Calculated properties

Formula  Symmetry  System  Method  Atomic volume [Å^3/atom]  measured
Ag2GeS2Te  Imm2  -  r2SCAN+D3(BJ)  24.8  -
Rb2LiRhF6  Fm-3m  -  r²SCAN  13.9  -
Sr2BeN2  I4/mmm  -  GGA-PBEsol  16.8  -
Sr2GeO4  I4/mmm  +1.5% biaxial strain in the (001) plane  PET-MAD-S 1.6 (machine-learned potential)  13.3  -
SnPSe  Immm  -  r²SCAN  28.6  -
CsBaBr3  Pnma  -  r²SCAN  41.8  -
InGa4P3Sb2  R3m  (0001) plane strained biaxially by +1.5%  PET-OMAD-S+D3(BJ) (machine-learned potential)  24.1  -
Pt3Sn2Pb  R32  -  MACE-MPA-0 (machine-learned potential)  21.6  -
Zn2AsBr  I-42d  -  r²SCAN  24.9  -
HfPtRhIn  F-43m  -  r²SCAN  17.3  -
In5NAs4  R3m  -  GFN1-xTB (tight binding)  25.3  -
CuAgZnSiSTe3  P1  -0.8% biaxial strain in the (001) plane  MACE-MPA-0 (machine-learned potential)  26.5  -
AsSb3Se3Te3  Pm  -  r2SCAN+rVV10  29.4  -
Zr3S3SeTe2  Cm  (001) plane strained biaxially by -3%  r2SCAN+D3(BJ)  25.2  -
Na2HgSiS4  I-42m  -  WC  24.2  -
zinc aluminate spinel  Fd-3m  -0.75% uniaxial strain parallel to [111]  mBEEF  9.4  unstrained ZnAl2O4 (Fd-3m): volume 9.44 Å³/atom (diffraction)
InGaAl2N4  P-42m  at 5 GPa  PET-OMat-S (machine-learned potential)  11.8  -
BaZrSb2O8  P-3m1  -  HSE  18.1  -
CsK2AsO4  I-42m  -  r2SCAN+D4  19.9  -
wurtzite boron monoarsenide  P6_3mc  -  GFN1-xTB (tight binding)  13.1  BAs (F-43m): volume 13.63 Å³/atom (diffraction)
InGa5NPBi4  Pmm2  -  MACE-MPA-0 (machine-learned potential)  26.7  -
TiS2  P63mc  -  HSE06+D3(BJ)  18.2  TiS2 (C2/m): volume 39.12 Å³/atom (diffraction)
La3TlC  Pm-3m  -  rev-vdW-DF2  28.8  -
rubidium hexafluoroiridate(V)  R-3m  -  r²SCAN  16.3  -